tetragonal Th2N2Te in I4/mmm
functional: r²SCAN+rVV10
shear modulus: 45 GPa
Young's modulus: 115 GPa

hexagonal perovskite Ba5Ta4O15
functional: r²SCAN, from the elastic constants
longitudinal sound speed of a polycrystal: 5.23 km/s
shear sound speed of a polycrystal: 2.91 km/s
Debye temperature from the elastic constants: 393 K

trigonal BiGeTe3 in P-31m, (0001) slab
functional: r²SCAN+D4
surface energy: 0.11 J/m2

L12 LaPb3 in Pm-3m
functional: r2SCAN meta-GGA
volume: 30.3 Å³/atom
experiment: volume 29.52 Å³/atom (diffraction)

layered perovskite Sr2TiO4
functional: r2SCAN meta-GGA
density: 5.01 g/cm³
energy above competing phases: -11 meV/atom
cohesive energy: 6.15 eV/atom
experiment: density 4.7 g/cm³

B2 TiRu, (2 1 0) slab
functional: r2SCAN meta-GGA
surface energy: 3.05 J/m2

triclinic ZnTaO3 in P-1
functional: HSE06 hybrid DFT
net magnetic moment: 0.00 μB/atom

CaAl2O4 in P21, (10-1) surface
functional: r2SCAN meta-GGA
surface energy: 1.17 J/m2

monoclinic YAl3N4 in Cm
functional: DFT-LDA
net magnetic moment: 0.00 μB/atom

cubic MgTe in F-43m, against: CdTe
functional: G0W0 from r²SCAN
calculated band gap by G0W0: 4.12 eV
experiment: band gap 3.6 eV

rhombohedral AlAsO3 in R-3
functional: r²SCAN+rVV10
density: 4.04 g/cm³
energy above competing phases: 1 meV/atom
cohesive energy: 5.41 eV/atom

Ta3Ga2N in P4132, (210) surface
functional: r²SCAN+rVV10
surface energy: 2.41 J/m2